wurtzite MgTe [P63mc] | DFT-r2SCAN | volume 33.7 Å³ per atom [lab value: volume = 33.00 Å³/atom (diffraction)]
GdPd2In [Fm-3m], +1% biaxial strain in the (001) plane | DFT-r2SCAN | volume 19.7 Å³ per atom [lab value: unstrained GdPd2In (Fm-3m): volume = 19.27 Å³/atom (diffraction)]
V2Mo3 [Fmmm] | DFT-PBEsol | volume 14.3 Å³ per atom
AcRhH6 [R-3m], -1% biaxial strain in the (0001) plane | sX-LDA | volume 9.5 Å³ per atom
zinc-blende InSb [F-43m] | DFT-r2SCAN | volume 35.2 Å³ per atom [lab value: volume = 33.98 Å³/atom (diffraction)]
KCuC2 [P4/mmm] | DFT-r2SCAN | volume 22.3 Å³ per atom [lab value: KCuC2 (P42/mmc): volume = 22.92 Å³/atom (diffraction)]
In3Lu6PN2 [C2/m] | HSE12s | volume 21.3 Å³ per atom
Sc3Ba3Ge2SbO14 [P321] | SevenNet-l3i5+D3(BJ) (machine-learned potential) | volume 15.8 Å³ per atom
AgRhS2 [R-3m] | DFT-PBEsol | volume 18.8 Å³ per atom
CoNi2Ga [P4/mmm], -3% uniaxial strain along [001] | MACE-MPA-0 (machine-learned potential) | volume 11.5 Å³ per atom
CdZn5S4Se2 [P3m1], at 2 GPa | DFT (LDA) | volume 20.1 Å³ per atom
ditantalum silicide [P63/mmc] | vdW-DF3-opt2 | volume 16.2 Å³ per atom